Calculated properties

When unstrained TiO2 (anatase, I41/amd) is measured, the electron mass is 1 m_e (single crystal). We ran GFN1-xTB (tight binding) on TiO2(B) in C2/m (+2.4% biaxial strain in the (010) plane, other dimensions held) (remark: doubtful) and found that its electron effective mass is 2.72 mₑ.

We ran GGA-PBE on Sr3HfTi2O9 in P-3m1 (remark: doubtful: it includes the strain energy of another functional's geometry) and found that its E_form is -3.21 eV per atom.

When AlB3N4 in Imm2 is calculated with PBE+D4 (remark: doubtful: it includes the strain energy of another functional's geometry), the E_form is -0.87 eV per atom.

Measurements on SiO2 (P3221) find a band gap of 9.0 eV (quartz, approximate). We ran HSE06 on α-quartz SiO2 and found that its calculated bandgap is 7.74 eV.

In the lab, unstrained BaSe (Fm-3m) shows a volume of 35.94 Å³/atom (diffraction). We ran GGA-PBEsol on rock salt BaSe in Fm-3m (under biaxial strain of +2.4% in the (001) plane) and found that its volume per atom is 37.0 Å3/atom.

We ran PW91 on HgIn2As2Br2 in C2 ([001]–[010] shear strain: +2.25%) and found that its electron effective mass is 0.23 mₑ.

We ran GGA-PBEsol on a sheet of Bi4S3Te3 (+1% uniaxial strain in its plane, at right angles to a shortest lattice vector) (remark: doubtful) and found that its ionization potential is 5.36 eV.

We ran GGA-PBEsol on AlGa2PAs2 in Imm2 (remark: doubtful) and found that its electron effective mass is 0.08 mₑ.